Simulation summary

With PBE0@PBE, we obtain for ZnGeN2 (R-3m) a calculated direct gap E_g,dir of 2.797 eV. When ZnGeN2 (orthorhombic, Pna21) is measured, the band gap is 3.3 eV (direct).
With HSE, we obtain for rock-salt BaS (No. 225) a calculated direct gap E_g,dir of 3.232 eV. As measured, it has a smallest direct gap of 3.94 eV (NaCl type, single crystal, 2 K, direct gap at X point).
With HSE06@PBE, we obtain for vacancy-ordered double perovskite Cl6Cs2Pt a calculated direct gap E_g,dir of 3.377 eV. Experiment gives Cl6Cs2Pt (Fm-3m) an optical gap of 2.16 eV (powder).
With r²SCAN+rVV10, we obtain for rhombohedral CdCl2 (No. 166) (+1.2% biaxial strain in the (0001) plane) a calculated direct gap E_g,dir of 4.088 eV. Experiment gives unstrained CdCl2 (R-3m) a band gap of 6.4 eV (single crystal, near-normal-incidence reflectance).
With revPBE, we obtain for BaHgO2 (R-3m) a calculated direct gap E_g,dir of 2.928 eV.
With HSE06@PBE, we obtain for hexagonal As4IKO6 (No. 191) a calculated direct gap E_g,dir of 4.076 eV.
Calculations on cubic PtSbSc (No. 216) (on the lattice of ScNiSb) with HSE yield a calculated direct gap E_g,dir of 2.651 eV.
With GGA-PBEsol, we obtain for rhombohedral MgO2Zn (No. 166) a calculated direct gap E_g,dir of 2.881 eV. In experiments on MgO2Zn (alloy, P63mc), the band gap is 4.5 eV (film).